Comparing methods with experiment: formation energy

CsNO3-II. Calculations give -1.361 eV/atom with LDA, -1.013 eV/atom with PBE, -0.99 eV/atom with HSE06, -0.986 eV/atom with PBE0 and -1.072 eV/atom with r2SCAN. Experiment gives -506 kJ/mol, or -1.049 eV/atom (formation enthalpy, 298 K) and -494.2 kJ/mol, or -1.024 eV/atom (formation enthalpy, II, 298 K).

PbCrO4 (P21/c). Calculations give -1.431 eV/atom with HSE06, -1.898 eV/atom with LDA, -1.691 eV/atom with PBE, -1.705 eV/atom with PBEsol and -1.441 eV/atom with PBE0. In the lab it is -930.9 kJ/mol, or -1.608 eV/atom (formation enthalpy, 298.15 K) and -910 kJ/mol, or -1.57 eV/atom (formation enthalpy, 298 K).

U3Si2 (P4/mbm). Calculations give -0.239 eV/atom with the learned potential PET-OMATPES, at its own relaxed structure and not DFT's and -0.27 eV/atom with r2SCAN. In the lab it is -169.4 kJ/mol, or -0.3512 eV/atom (formation enthalpy, direct-reaction calorimetry), -40.7 kcal/mol, or -0.353 eV/atom (formation enthalpy, 298 K), -166 kJ/mol, or -0.344 eV per atom (formation enthalpy, give or take 0.032, by high-temperature drop calorimetry) and -40.8 kcal/mol, or -0.354 eV/atom (formation enthalpy, 298 K).

LaIn3 (Pm-3m). Calculations give -0.509 eV/atom with SevenNet-l3i5 (machine-learned potential), -0.589 eV/atom with r2SCAN, -0.49 eV/atom with PBE, -0.58 eV/atom with HSE06 and -0.546 eV/atom with LDA. Experiment gives -49.94 kcal/mol, or -0.5414 eV/atom (formation enthalpy, AuCu3 type, 298 K, DTA) and -209 kJ/mol, or -0.542 eV/atom (formation enthalpy, AuCu3 type, 298 K, calorimetry).

LaCO (C2/m). Calculations give -2.127 eV/atom with r2SCAN, -2.048 eV/atom with MACE-MPA-0 (machine-learned potential), -2.148 eV/atom with r²SCAN+rVV10, -1.997 eV/atom with HSE06 and -1.906 eV/atom with PBEsol. Measurements give -1339 kJ/mol for La2O2C2, or -2.313 eV/atom (formation enthalpy, CO equilibrium pressure over La2O3 + C).

beta-Y5Mg24. Calculations give -0.061 eV/atom with r2SCAN and -0.056 eV/atom with PBEsol. Experiment gives -217 kJ/mol, or -0.0777 eV per atom (formation enthalpy, by calorimetry).

SmS (Fm-3m). Calculations give -2.036 eV/atom with MACE-MPA-0 (machine-learned potential), -2.032 eV/atom with PBE, -2.259 eV/atom with PBEsol, -2.028 eV/atom with MACE-MPA-0 (a learned potential that was trained on PBE), at its own relaxed structure and not DFT's and -2.312 eV/atom with r2SCAN. In the lab it is -430.9 kJ/mol, or -2.233 eV/atom (formation enthalpy, 298 K), -103.2 kcal/mol, or -2.238 eV/atom (formation enthalpy, 298 K) and -431 kJ/mol, or -2.234 eV/atom (formation enthalpy, cubic, 298 K).

hexagonal EuCl3. Calculations give -2.267 eV/atom with r2SCAN and -2.365 eV/atom with r²SCAN+rVV10. Experiment gives -936 kJ/mol, or -2.43 eV/atom (formation enthalpy, 298 K) and -220.4 kcal/mol, or -2.389 eV/atom (formation enthalpy, 298 K, critical evaluation of experiments).

Pb2V2O7 (P21/c). Calculations give -2.195 eV/atom with r2SCAN, -2.102 eV/atom with r²SCAN+U, -2.08 eV/atom with r²SCAN+U+rVV10 and -2.224 eV/atom with r²SCAN+rVV10. In the lab it is -509.9 kcal/mol, or -2.01 eV/atom (formation enthalpy, powder, 298.15 K, from the elements, solution calorimetry).

K3As (P63/mmc). Calculations give -0.469 eV/atom with r²SCAN+rVV10, -0.321 eV/atom with PBEsol, -0.356 eV/atom with vdW-DF-cx, -0.464 eV/atom with r2SCAN and -0.388 eV/atom with vdW-DF3-opt2. Experiment gives -190 kJ/mol, or -0.48 eV/atom (formation enthalpy, 298 K, thermochemical tables) and -186.2 kJ/mol, or -0.4825 eV/atom (formation enthalpy, 298 K).

UO2F2 (R-3m). Calculations give -3.411 eV/atom with LDA, -3.473 eV/atom with r2SCAN, -3.454 eV/atom with r²SCAN+D3(BJ), -3.386 eV/atom with rVV10 and -3.48 eV/atom with r²SCAN+D4. Measurements give -1653.5 kJ/mol, or -3.4275 eV/atom (formation enthalpy, single crystal, 298.15 K, solution calorimetry), -1650 kJ/mol, or -3.42 eV/atom (formation enthalpy, trigonal, 298 K), -1648.1 kJ/mol, or -3.4163 eV/atom (formation enthalpy, 298 K) and -399 kcal/mol, or -3.46 eV/atom (formation enthalpy, 298 K).

PuP (Fm-3m). Calculations give -1.485 eV/atom with r2SCAN. In the lab it is -318 kJ/mol, or -1.6479 eV/atom (formation enthalpy, 298 K).

AsI3 (R-3). Calculations give -0.198 eV/atom with r²SCAN+rVV10, -0.21 eV/atom with r2SCAN, -0.217 eV/atom with PBE0, -0.195 eV/atom with r²SCAN+D3 and -0.586 eV/atom with LDA. Measurements give -58.2 kJ/mol, or -0.151 eV/atom (formation enthalpy, D0_5, trigonal, 298 K).

BeSO4·4H2O (I-4c2). Calculations give -1.404 eV/atom with r²SCAN+rVV10. Experiment gives -2423.8 kJ/mol for BeSO4(H2O)4, or -1.3956 eV/atom (formation enthalpy, tetragonal, 298.15 K).

beta-Li3PO4. Calculations give -2.509 eV/atom with HSE06, -2.617 eV/atom with MACE-MPA-0+D3(BJ) (machine-learned potential), -2.489 eV/atom with PBEsol, -2.588 eV/atom with r2SCAN and -2.436 eV/atom with PBE. Experiment gives -2096 kJ/mol, or -2.715 eV/atom (formation enthalpy, powder, 298.15 K, evaluated thermochemical data).

Mg2Pt (I4/mcm). Calculations give -0.739 eV/atom with r2SCAN, -0.643 eV/atom with TPSS, -0.671 eV/atom with PBEsol, -0.698 eV/atom with PBE and -0.661 eV/atom with PET-OMAD-S (machine-learned potential). Measurements give -195.6 kJ/mol, or -0.6758 eV/atom (formation enthalpy, powder, 298 K, solution calorimetry in tin) and -196 kJ/mol, or -0.676 eV per atom (formation enthalpy, at 298 K, by solution calorimetry).